A two-dimensional crystal of CdI2-type iron(II) bromide (4 layers) was studied in r2SCAN+rVV10, where its computed band gap E<sub>g</sub> equals 0.0 eV.
Within PBE0@PBE, a two-dimensional crystal of BiSbS<sub>3</sub> in R3m (2 layers) is found to have a computed band gap E<sub>g</sub> of 1.6 eV.
Within PBE, a (100)-oriented surface of strontium nickel tungstate in I4/m (8.4 Å film) (remark: not the ground state) is found to have a computed band gap E<sub>g</sub> of 0.0 eV. As measured, bulk Sr2NiWO6 (I4/m) has a band gap of 3.17 eV (powder, diffuse reflectance).
Cr<sub>2</sub>TaNbO<sub>8</sub> in Imm2 was studied in HSE03, where its computed band gap E<sub>g</sub> equals 3.0 eV.
Within RPBE, GeSi5 in I-4m2 is found to have a computed band gap E<sub>g</sub> of 0.6 eV.
Within PBEsol, a (111)-oriented slab of iron (about 12 Å thick) is found to have a computed band gap E<sub>g</sub> of 0.0 eV.
The (110) surface of ZnTe in F-43m (6.6 Å film) was studied in HSE06@PBE, where its computed band gap E<sub>g</sub> equals 2.4 eV. Measurements on bulk ZnTe (F-43m) find a band gap of 2.26 eV.
A (10-10)-oriented surface of wurtzite magnesium telluride in P6<sub>3</sub>mc (4.0 Å film) was studied in PBEsol, where its computed band gap E<sub>g</sub> equals 2.9 eV. Measurements on bulk MgTe (β, wurtzite, P63mc) find a band gap of 3.49 eV (direct).
Within PBEsol, a (110)-oriented surface of BeZnO<sub>2</sub> in I-42d (6.0 Å film) is found to have a computed band gap E<sub>g</sub> of 2.7 eV.
A (11-20)-oriented surface of PbMgSe<sub>2</sub> in R-3m (4.1 Å film) was studied in r2SCAN, where its computed band gap E<sub>g</sub> equals 2.7 eV.
Au<sub>3</sub>NbSe<sub>2</sub>S<sub>2</sub> in Cmm2 was studied in PW91, where its computed band gap E<sub>g</sub> equals 0.4 eV.
Within PBEsol, TaTi in Pm-3m is found to have a computed band gap E<sub>g</sub> of 0.0 eV.
A 2D sheet of Bi4SSeTe4 in #12 (1-layer-thick film) was studied in HSE06@PBE, where its computed band gap E<sub>g</sub> equals 1.4 eV.
In<sub>3</sub>AlAs<sub>2</sub>Sb<sub>2</sub> in Cm was studied in AM05, where its computed band gap E<sub>g</sub> equals 0.0 eV.
Within WC, HgMg<sub>3</sub>S<sub>3</sub>Se in P3m1 is found to have a computed band gap E<sub>g</sub> of 1.3 eV.
Within PBE+D4, a two-dimensional crystal of lanthanum tritelluride in Cmcm (2 layers) is found to have a computed band gap E<sub>g</sub> of 0.0 eV. As measured, bulk LaTe3 (Cmcm) has a band gap of 0 eV (a metal, no gap).
A (001)-oriented surface of InScO<sub>3</sub> in C2/m (19.7 Å film) was studied in PBEsol, where its computed band gap E<sub>g</sub> equals 2.8 eV.
A (11-20)-oriented surface of MgZn<sub>4</sub>S<sub>5</sub> in R3m (5.8 Å film) was studied in LDA+U, where its computed band gap E<sub>g</sub> equals 2.8 eV.
A (100)-oriented surface of In<sub>2</sub>Ga<sub>3</sub>As<sub>5</sub> in C2 (18.5 Å film) was studied in HSE06@PBE, where its computed band gap E<sub>g</sub> equals 1.4 eV. Measurements on Ga0.6In0.4As (alloy, F-43m) find a band gap of 0.9 eV (polycrystal, direct, n-type, extrapolated to 0 K, optical absorption).
Within PBE, the (11-20) surface of Pb2PF in R-3m (4.2 Å film) is found to have a computed band gap E<sub>g</sub> of 1.1 eV.
A (100)-oriented surface of TaNbN<sub>2</sub> in Imm2 (8.8 Å film) was studied in WC, where its computed band gap E<sub>g</sub> equals 0.0 eV.
ordered Al0.5In0.5GaO3 in R3 was studied in r2SCAN, where its computed band gap E<sub>g</sub> equals 3.4 eV.
Within PBE, a (100)-oriented surface of polar orthorhombic hafnia in Pca2<sub>1</sub> (5.2 Å film) is found to have a computed band gap E<sub>g</sub> of 4.1 eV. When bulk HfO2 (phase not stated) is measured, the band gap is 5.8 eV (approximate).
Within HSE06, cubic cesium niobate is found to have a computed band gap E<sub>g</sub> of 2.5 eV.